Calculated properties

Pd3Rh3SbBi5 (Cm), +2.4% uniaxial strain along [010]; MACE-MPA-0 (machine-learned potential); strain energy per atom: 2.685 meV per atom; axial stress under uniaxial loading (tensile positive): 1.691 GPa
Al2BiLuO6 (P4/mmm, No. 123), at 6 GPa; DFT (LDA); theoretical minimum vertical band gap: 2.913 eV
NbZrCaKO6 (F-43m, No. 216); DFT (PBEsol); E_form: -2.96 eV/atom
CaH12O6Br2 (P321, No. 150), -0.5% uniaxial strain along [0001]; HSE06@PBE; theoretical band-gap energy: 5.45 eV
Mg4CBr4 (I4/mmm, No. 139); DFT (PBE) (remark: doubtful); hole effective mass (harmonic mean over directions): 0.385 m_0
RuPO3, sheet; DFT (PBE); total magnetic moment per atom: 0.14 μB per atom
Ni12Lu2P7 (P-6, No. 174); DFT (PBEsol); N(E) within ~0.4 eV of E_F: 0.504 states/eV per atom
Bi2Tl (P6/mmm, No. 191); DFT (LDA); N(E) within ~0.2 eV of E_F: 0.471 states/eV per atom; Fermi-surface average of v_F: 10.75 10⁵ m/s; modulus of rigidity (Hill average): 12.65 GPa; polycrystalline Young's modulus (Hill): 35.02 GPa; elastic constant C11: 75.48 GPa; elastic constant C12: 62.70 GPa
Al2YScO6 (R3, No. 146); DFT (PBEsol); hole effective mass (harmonic mean over directions): 1.036 m_0
PtHgPb4 (I422); DFT (PBEsol); lowest optical phonon frequency at Γ (imaginary shown as negative): 34.04 1/cm
ordered W0.25Mo0.75 (P2/m, No. 10), +1.5% biaxial strain in the (001) plane; DFT (PBEsol); d_max from W to its first coordination shell: 2.761 Å; out-of-plane strain ε_⊥ for the (001) orientation: -1.294 %
AlGa2As3 (Imm2, No. 44), +2% biaxial strain in the (001) plane, other dimensions held; PET-OMAD-S+D3(BJ) (machine-learned potential); strain energy per atom: 8.225 meV per atom; half-trace of the in-plane stress tensor (compression negative): 2.856 GPa
SnPbZn2 (Pm, No. 6), -1% biaxial strain in the (001) plane; DFT (PBE); lattice parameter a: 4.115 Å; cell parameter along the b axis: 4.125 Å; unit-cell edge length c: 5.696 Å; mass density: 8.353 g/cm3; mean distance to the closest neighbouring atom: 2.793 Å; minimum first-shell coordination distance d_min of Sn: 2.989 Å
ordered Cd0.5Hg0.5S0.5Te0.5 (P3m1, No. 156), -1% biaxial strain in the (0001) plane; vdW-DF-C09; theoretical band-gap energy: 0.00 eV
NiAl9 (P-6m2); MACE-MPA-0 (machine-learned potential); modulus of rigidity (Hill average): 19.34 GPa; polycrystalline Young's modulus (Hill): 53.77 GPa; elastic constant C11: 121.1 GPa; elastic constant C12: 70.19 GPa; elastic constant C13: 57.25 GPa; elastic constant C33: 121.8 GPa
ordered Hg0.5Cd0.5Se0.25Te0.75 (Pmmm, No. 47); DFT (PBE); theoretical band-gap energy: 0.00 eV
ordered K0.8Na0.2Cl (R-3m, No. 166); DFT (PBE); lattice parameter a: 4.406 Å; unit-cell edge length c: 54.30 Å; mass density: 1.946 g/cm3; mean distance to the closest neighbouring atom: 3.105 Å; minimum first-shell coordination distance d_min of K: 3.163 Å; d_max from K to its first coordination shell: 3.164 Å
FeCoNb2S2 (Pm, No. 6), on the lattice of Nb2CoAlS2; DFT (PBE); theoretical band-gap energy: 0.00 eV
tungsten carbide (P63mc, No. 186); PET-OMat-S (machine-learned potential); E_form: 0.48 eV/atom; vs measured: WC (P-6m2): formation enthalpy = -40.2 kJ/mol (298 K)
VSn2Se3Te3 (P3m1, No. 156); DFT (PBE); total magnetic moment per atom: 0.15 μB per atom
Fe5Mn3 (Cmm2, No. 35), at 9 GPa; MEAM (force field); cell volume per atom: 11.4 A^3/atom
W3SSe5, two-dimensional structure; DFT (r2SCAN); theoretical minimum vertical band gap: 1.707 eV
perovskite gadolinium scandate; PBE+U; lattice parameter a: 5.793 Å; cell parameter along the b axis: 8.029 Å; unit-cell edge length c: 5.523 Å; vs measured: a = 5.745, b = 7.929, c = 5.481 Å (diffraction, on the paper's own axes)
B2 NiAl (Pm-3m), -2.4% uniaxial strain along [001]; DFT (r2SCAN); theoretical band-gap energy: 0.00 eV; vs measured: unstrained NiAl (CsCl structure, Pm-3m): band gap = 0 eV (metallic, no gap)